DFT results

Formula & Symmetry & Theory & Result & experimental value \\
\hline
NiAs-type iron telluride & - & GGA-PBEsol & volume 17.3 Å³/atom & volume = 17.67 Å³/atom (diffraction) \\
MgCd2ZnS4 & Pm, #6 & HSE06@PBE & calculated band gap 2.75 eV & - \\